First-principles data

| Compound | Symmetry | System | measured | Functional | Remark | Result |
|---|---|---|---|---|---|---|
| Ir3 O8 Ru1 | R$\bar{3}$ | - | - | HSE06 hybrid DFT | - | DOS near E$_F$ (about ±0.4 eV) 0.491 states/eV per atom |
| PrTeCl | P4/nmm | Se substituting for Cl, 12.5% Se | - | DFT (PBEsol) | - | a-axis length 4.409 Å; lattice constant c 8.090 Å; ⟨d$_{NN}$⟩ (dopant site, 8-fold coordination) 3.030 Å; atomic volume change ΔΩ/Ω$_0$ 0.059 % |
| Rh1 Sn2 | - | (101)-oriented film, thickness ~11 Å, Ga replacing the outermost Sn atoms | - | HSE06 hybrid DFT | - | DOS near E$_F$ (about ±0.2 eV) 0.421 states/eV per atom |
| Cu1 Fe1 Sb1 | R3m | - | Cu1 Fe1 Sb1 (P4/nmm): ordered moment 1.5 μB (for Fe, neutron powder diffraction) | SOGGA | - | DOS near E$_F$ (about ±0.2 eV) 0.668 states/eV per atom; electron spin polarization in an energy window around E$_F$ -23.96 %; largest single-site spin moment (m$_{max}$) 2.704 μB |
| Ga5 Pb1 Pd1 Ru5 | P1 | widely separated impurity pair | - | r2SCAN meta-GGA | doubtful: the cell, or its vacuum, may be too small for this result | pair interaction energy E$_{int}$ (negative values indicate attraction) -0.056 eV |
| Ge4STe3 | Cm | neutral O interstitial, 32-atom cell | - | HSE06 hybrid DFT | - | greatest distance moved by any host atom 0.617 Å |
| Co4 Ir1 Pt1 | P$\bar{3}$m1 | - | - | PET-OMat-S (machine-learned potential) | without LO-TO splitting | top zone-centre optical mode 276 cm⁻¹ |
| Al1 As2 Ga1 In6 Sb6 | Cm | - | - | r2SCAN meta-GGA | - | ΔE$_{mix}$ vs. R3m In$_3$GaAsSb$_3$ and R3m In$_3$AlAsSb$_3$ 0.507 meV per atom |
| Mg1 Ni6 Ti5 | Immm | - | - | MACE-MPA-0 (machine-learned potential) | - | ΔE$_f$ -0.36 eV per atom |
| Bi1 O6 Sc1 Sr2 (11$\bar{2}$0) surface | R$\bar{3}$ | film thickness 8.7 Å | - | DFT (PBEsol) | - | ionization potential (IP) 5.96 eV |
| linzhiite (FeSi$_2$) | - | substitutional vanadium on the Si site, 1 out of 16 | - | r2SCAN meta-GGA | - | energy of substitution 0.96 eV |
| Pd6 Zn1 Zr1 | P4/mmm | Zn$_{\mathrm{Pd}}^{0}$ (site 2 of 2), 32 atoms per supercell | - | DFT (PBEsol) | - | DOS near E$_F$ (about ±0.4 eV) 0.524 states/eV per atom |
| Ag1 Sc2 Zn1 | P4/mmm | Ta$_{\mathrm{Sc}}$, 1 out of 16 | - | r2SCAN meta-GGA | - | DOS near E$_F$ (about ±0.4 eV) 0.786 states/eV per atom |
| Cu8 Sn1 (001) surface | I4/mmm | film thickness 7.4 Å | - | EV93 | doubtful: the k-mesh, or the interpolation on it, may be too coarse | DOS near E$_F$ (about ±0.2 eV) 0.232 states/eV per atom |
| As1 H1 Li2 Sr1 (100) surface | Cmcm | film thickness 8.4 Å | - | HISS | - | electron affinity χ 1.98 eV |
| SnSiGe2 | Pmc21 | (010) surface, 14.2 Å film, hydrogen-capped | - | DFT (PBEsol) | - | surface formation energy with respect to the bulk and H$_2$ molecules 0.393 J m-2 |
| C7 Cr3 Ta4 | R3 | - | - | r2SCAN meta-GGA | - | ΔE$_f$ -0.42 eV per atom |
| Ge2 Ru2 Yb1 (100) surface | I4/mmm | film thickness 8.4 Å | - | DFT (PBEsol) | - | work function 4.34 eV |
| Ag1 Ca1 Sr1 | I4mm | - | - | HSE06 hybrid DFT | - | DOS near E$_F$ (about ±0.4 eV) 0.716 states/eV per atom |
| Au1 Ir5 Zn6 | Immm | v$_{\mathrm{Ir}}^{0}$ (site 1 of 3), 24-atom supercell, referenced to the pure elements | - | HSE06 hybrid DFT | doubtful: it includes the strain energy of another functional's geometry | E$_{form}$ 0.39 eV |
| wolframite-type GaTaO$_4$ (010) surface | - | film thickness 11.2 Å | - | DFT (PBEsol) | - | electron affinity χ 4.38 eV |
| As3 K2 Mo3 | P$\bar{6}$m2 | - | - | r2SCAN meta-GGA | - | a-axis length 10.17 Å; lattice constant c 4.434 Å |
| Ca1 F12 Sr1 Ti2 | R$\bar{3}$m | - | - | optB88-vdW | doubtful: it includes the strain energy of another functional's geometry | ΔE$_{mix}$ vs. R$\bar{3}$m SrTiF$_6$ and R$\bar{3}$m CaTiF$_6$ -1.821 meV per atom |
| Al5 As3 Ga2 P4 | P1 | v$_{\mathrm{Al}}^{0}$ (site 5 of 5), 28 atoms per supercell | - | r2SCAN meta-GGA | doubtful: the moment doesn't fit the electron count, so bands are partly filled on this k-mesh | cell spin magnetic moment 1.684 μB; largest single-site spin moment (m$_{max}$) 0.290 μB |